Simulation summary

According to r²SCAN+rVV10, CaB3O3(OH)5·4H2O (No. 14) has a formation enthalpy of -1.67 eV per atom.
At the RPBE level, rock-salt YSb (Fm-3m) shows a bulk modulus K of 56 GPa. When it is measured, the bulk modulus is 58 GPa.
At the optB86b-vdW level, rutile F2Fe shows a single-crystal elastic constant C33 of 169 GPa, a single-crystal elastic constant C44 of 33.4 GPa and a single-crystal elastic constant C66 of 75.1 GPa. When F2Fe (P42/mnm) is measured, the C33 is 173.2 GPa (298 K).
According to PBE0, BaN6 (No. 11) has a formation enthalpy of -0.11 eV per atom. Experimentally, it has a formation enthalpy of -22.3 kJ/mol (298.15 K).
At the RPBE level, CeIn3 (No. 221) shows a formation enthalpy of -0.41 eV per atom. As measured, it has a formation enthalpy of -47.88 kcal/mol, or -0.5191 eV/atom (AuCu3 type, 298 K, DTA).
At the rev-vdW-DF2 level, ScF3 (Pm-3m) shows a volume of 16.5 Å³ per atom. When ScF3 (Pm-3m) is measured, the volume is 16.15 Å³/atom (300 K, diffraction).
At the r²SCAN0 level, Nb2O15Pb2Se4 (No. 15) shows a lattice constant a of 26.506 Å, a lattice parameter b of 7.039 Å, a cell length c of 7.665 Å and an interaxial angle β of 94.53 °.
According to HSE06+D3, cubic BN has a volume of 5.7 Å³ per atom. Measurements on BN (F-43m) find a volume of 5.91 Å³/atom (diffraction).
According to r2SCAN, KP3Si2 (No. 15) has a binding energy per atom relative to free atoms of 3.83 eV per atom.
At the PBE level, AsBrHg3S4 (No. 186) shows a volume of 28.3 Å³ per atom.
At the HSE06+D3 level, Heusler MnPd2Sn shows a lattice constant a of 6.317 Å. In the lab, it shows a = 6.38 Å (L21, 298 K).
According to HSE06, chalcopyrite AlCuSe2 (No. 122) (r²SCAN-relaxed geometry) has a computed E_gap of 2.23 eV. Experiment gives it a band gap of 2.7 eV.
According to r²SCAN+D4, rock-salt PbSe has a maximum phonon frequency at Γ with the non-analytical term correction of 146 cm⁻¹ and a longitudinal optical phonon frequency at the Γ point of 146 cm⁻¹. Experiment gives it a zone-centre LO phonon of 133 cm⁻¹ (NaCl type, 300 K).
According to PBE+D3, BaCu2GeS4 (No. 152) has a formation enthalpy of -0.85 eV per atom.
According to r²SCAN, corrected for spin-orbit coupling, CsTe3TmZn (No. 63) (remark: 4f levels left out) has a computed minimum vertical gap between the valence and conduction bands of 1.54 eV.
According to optB86b-vdW, EuGa2Se4 (No. 70) has a computed E_gap of 0.00 eV.
According to PBEsol, Ba2InSbSe5 (No. 36) has a formation enthalpy of -1.19 eV per atom.
According to RPBE, hcp Dy (P63/mmc) has a shear modulus (isotropic average) of 26.2 GPa, a Young's modulus of a randomly oriented polycrystal of 64.1 GPa, an effective isotropic Poisson ratio of 0.225, a single-crystal elastic constant C11 of 73.2 GPa, a single-crystal elastic constant C12 of 21.3 GPa and a single-crystal elastic constant C13 of 20.3 GPa. When it is measured, the shear modulus is 25.4 GPa (low reliability), the Young's modulus is 63.1 GPa (low reliability), the Poisson's ratio is 0.243 (hcp), the C11 is 73 GPa (α, hcp, 300 K), the C12 is 26.16 GPa (α, hcp, single crystal, 298 K, adiabatic) and the C13 is 22.33 GPa (hexagonal, single crystal, 298 K).
According to BEEF-vdW, La4Ni3O10 (No. 64) has a formation enthalpy of -2.38 eV per atom.
According to revPBE, rhodochrosite (CMnO3) has a formation enthalpy of -1.33 eV per atom. In the lab, CMnO3 (R-3c) shows a formation enthalpy of -881.6 kJ/mol (hexagonal, 298 K).
According to r²SCANh, CdP4 (No. 14) has a volume of 20.6 Å³ per atom. Experiment gives it a volume of 20.67 Å³/atom (diffraction).
At the r²SCAN+D4 level, BFe14Y2 (No. 136) shows a longitudinal sound speed cl of 6.06 km/s, a transverse speed of sound of 3.39 km/s and a Debye characteristic temperature of 473 K. In experiments on it, the Debye temperature is 429 K (298 K).
At the SCAN level, chalcopyrite-type P2SiZn shows a volume of 18.8 Å³ per atom.
At the RPBE level, CdI2-type HfTe2 (remark: it relaxed far from the starting structure) shows a computed E_gap of 0.00 eV.